First-principles data

Formula & Space group & Case & experiment & Functional & Remark & Volume per atom [Å³/atom] \\
\hline
YAl2N3 & P-3m1 & - & - & PBE & - & 11 \\
Pd₂CeSi₂ & I4/mmm & under biaxial strain of -2.4% in the (001) plane & - & PBEsol & - & 17 \\
Zr₅HfN₆ & P2/m & under biaxial strain of +2.4% in the (001) plane & - & PBEsol & - & 12 \\
GaAlO₃ & R3̄ & under biaxial strain of -3% in the (0001) plane & - & PET-OMat-S (machine-learned potential) & - & 9 \\
ordered Hf₀.₇₅Zr₀.₂₅O₂ & P4̄2m & - & - & r2SCAN & - & 11 \\
MnFe2Co2Ni7 & Pmmm & -2% biaxial strain in the (001) plane & - & PET-OMat-S (machine-learned potential) & - & 11 \\
Ga₃In₂AlN₆ & Cm & +1.5% strain applied along the [100] axis & - & PET-OMAD-S (machine-learned potential) & - & 13 \\
Ga₃P₂N & Cc & - & - & PBE & - & 18 \\
NiAs-type PtSb & P6₃/mmc & - & volume = 20.20 Å³/atom (diffraction) & PET-OMat-S (machine-learned potential) & - & 21 \\
Pb3Zr2SnO9 & P4/mmm & at 3 GPa & - & SCAN & - & 14 \\
ordered HgS₀.₂₅Se₀.₇₅ & P3m1 & - & - & Stillinger-Weber (force field) & - & 27 \\
Bi₂Zn₃S₂Cl₈ & C2/m & - & - & r2SCAN+D3(BJ) & - & 24 \\
CuCoSi₂ & Pmn2₁ & under biaxial strain of -0.75% in the (100) plane & - & PBE & - & 12 \\
PtNiAsI & P3m1 & - & - & SevenNet-0 (machine-learned potential) & - & 20 \\
SnInNi₂ & Fm3̄m & - & - & PET-OMat-S (machine-learned potential) & - & 16 \\
Li2TiO3 & C2/m & C2/m order with 39% unlike pairs & Li2TiO3 (C2/c): volume = 8.86 Å³/atom (diffraction) & rigid-ion Morse (force field) & doubtful: it relaxed to a cell whose proportions differ from the given one's by over 8% & 10 \\
TaAlO₄ & C2/c & - & TaAlO4 (C2/m): volume = 11.73 Å³/atom (diffraction) & PBEsol & - & 9 \\
WGeSn & C2/m & - & - & PBEsol & - & 17 \\
D03 Fe3Ga & Fm-3m & - & Fe3Ga (Pm-3m): volume = 12.67 Å³/atom (diffraction) & r2SCAN & doubtful & 12 \\
ordered W₀.₅Mo₀.₅S₁.₅Te₀.₅ & P3m1 & under biaxial strain of -1.5% in the (0001) plane & - & LDA & - & 18 \\
AgNiCu₂ & F4̄3m & - & - & r2SCAN & - & 13 \\
PbMg₃ & P6₃/mmc & - & - & PET-OMat-S (machine-learned potential) & - & 24 \\
TiNbRu2 & Fm-3m & - & - & r2SCAN+rVV10 & - & 15 \\
ordered W₀.₅Mo₀.₅CoAl₂ & Pmm2 & under biaxial strain of +0.5% in the (001) plane & - & PET-OMat-S (machine-learned potential) & not the ground state & 14 \\